formula & space group & system & functional & remark & result & expt. \\
\hline
diamond-cubic Ge & Fd-3m & (111) surface, 16.6 Å film, hydrogen-capped & HSEsol & - & electron affinity 4.00 eV & - \\
PtIn2 & Fm-3m & (111) surface, 11.2 Å film & SevenNet-l3i5 (machine-learned potential) & - & surface energy 0.58 J m-2 & - \\
CaF6Sr2 & P-3m1 & (11-20) face, 5.9 Å thick film & HSE06@PBE & - & IP 8.09 eV & - \\
CdO3Zn2 & Cmc2_1 & - & SevenNet-0 (machine-learned potential) & - & mean atomic volume 13.8 Å3/atom & - \\
Mg2ZnCdTe4 & Pm & - & DFT (r2SCAN) & doubtful: it includes the strain energy of another functional's geometry & alloy formation enthalpy from the R3m parent compounds MgCdTe2 and MgZnTe2 2.306 meV atom⁻¹ & - \\
C2NbTa & Pmma & point defect W_{Nb}, substitution level 1/8 & PET-MAD-S 1.6 (machine-learned potential) & - & substitution energy E_sub 1.11 eV & - \\
Ga2PAs & P-4m2 & - & DFT (PBEsol) & - & calculated direct band gap 1.056 eV & GaP0.5As0.5 (alloy, F-43m): smallest direct gap = 2.04 eV (polycrystal, 1e+17 carriers per cm³, 300 K, electroreflectance) \\
AlGaSb2 & P3m1 & (11-20) face, 4.3 Å thick film & HSE06@PBE & - & IP 5.52 eV & - \\
TaRhS4 & - & sheet & RPBE & doubtful: it includes the strain energy of another functional's geometry & formation enthalpy -0.74 eV per atom & - \\
hexagonal GaN & - & (10-10) face, 11.0 Å thick film & HSE06@PBE & - & calculated direct band gap 2.828 eV & bulk GaN (P63mc): band gap = 3.5 eV (bulk) \\
Sn6TeSSe10 & - & sheet & DFT (LDA) & doubtful: it includes the strain energy of another functional's geometry & mixing energy relative to isostructural Sn3SSe5 and Sn3TeSe5 sheets 0.138 meV atom⁻¹ & - \\
CuInTe2 & I-42d & (110) surface, 8.7 Å film & DFT (PBEsol) & - & electron affinity 3.69 eV & - \\
BiSe4Ta & P2/m & nanosheet, 1L nanosheet & DFT (LDA) & - & work function 5.60 eV & - \\
W3Ge2Si4 & Fmm2 & (010) surface, 13.8 Å film & DFT (PBEsol) & - & work function 4.41 eV & - \\
SSeW & Cm & nanosheet, 1L nanosheet & HSE06@PBE & doubtful & IP 5.66 eV & - \\
2H delafossite AlCuO2 & - & (11-20) face, 4.3 Å thick film & DFT (PBEsol) & - & mean nearest-neighbour distance 1.808 Å; film thickness measured between the outermost atomic centers 2.928 Å; minimum interatomic distance 1.766 Å & - \\
WMoCuAl5 & P4/mmm & - & DFT (PBE) & - & length of lattice vector a 3.787 Å; lattice parameter c 8.245 Å & - \\
GaS & - & Pb substituting for Ga in a sheet, 1 in 18 & DFT (r2SCAN) & doubtful & IP 4.81 eV & - \\
Cr3Si-type Nb3Sb & - & - & DFT (r2SCAN) & - & length of lattice vector a 5.281 Å & a = 5.264 Å (diffraction) \\
body-centered tetragonal OZn & - & - & DFT (LDA) & - & mean atomic volume 11.9 Å3/atom & OZn (P63mc): volume = 11.90 Å³/atom (293 K, diffraction) \\
CoCuSn2 & P-3m1 & (10-10) face, 10.3 Å thick film & DFT (r2SCAN) & - & work function 4.35 eV & - \\
InLi & Pm-3m & point defect N_{i}×, 32-atom simulation cell, Li-rich chemical potentials & DFT (LDA) & doubtful: it includes the strain energy of another functional's geometry & formation energy 0.10 eV & - \\
CdO6Zn5 & P3m1 & point defect P_{O} (site 4 of 6), substitution level 1/18 & DFT (PBE) & doubtful & substitution energy E_sub 4.34 eV & - \\
As2Ga3InN2 & Pm & - & SevenNet-l3i5 (machine-learned potential) & - & G_VRH 27.79 GPa; E_Hill 73.71 GPa; maximum phonon frequency at Γ (simulation cell) 410.3 cm-1; alloy formation enthalpy from the Pmn21 parent compounds In2NAs and Ga2NAs -25.72 meV atom⁻¹; isotropic Poisson ratio (VRH) 0.326; Vickers hardness (empirical model) 4.196 GPa & - \\